DFT results

We ran r²SCAN on TiIr2 (Fd-3m) and found that its volume is 16 Å³ per atom.
When CsLiSeTe (P3m1, no. 156) is calculated with sX-LDA, the volume is 34 Å³ per atom.
When AgCuHgSe4Si (I-4, no. 82) is calculated with GGA-PBEsol, the volume is 24 Å³ per atom.
We ran r2SCAN+SOC on Ag5Al2 (I4/mmm, no. 139) (at 5 GPa) and found that its volume is 16 Å³ per atom.
When AuCd4 (I4/mmm, no. 139) is calculated with HSE12s (remark: doubtful: it relaxed to a cell whose proportions differ from the given one's by over 8%), the volume is 21 Å³ per atom.
When Pb2SrTe3 (P-3m1, no. 164) is calculated with GGA-PBEsol, the volume is 35 Å³ per atom.
When AlCo3Mo2 (Cmmm, no. 65) (at 2 GPa) is calculated with vdW-DF2, the volume is 13 Å³ per atom.
We ran GGA-PBEsol on orthorhombic BaSi2 (Pnma) (+0.75% biaxial strain in the (010) plane) and found that its volume is 28 Å³ per atom. Measurements on unstrained BaSi2 (Pnma) find a volume of 29.03 Å³/atom (diffraction).
We ran GGA-PBEsol on CrMoV8 (C2/m, no. 12) and found that its volume is 13 Å³ per atom.
When Bi2GeSb2Te7 (P3m1, no. 156) is calculated with LDA, the volume is 30 Å³ per atom.
When CsN4RbV2 (F-43m, no. 216) (ε_biax = -3.6% in the (001) plane) is calculated with MS-PBEl, the volume is 18 Å³ per atom.
We ran MACE-MPA-0 (machine-learned potential) on GeLiLuPd (F-43m, no. 216) and found that its volume is 17 Å³ per atom.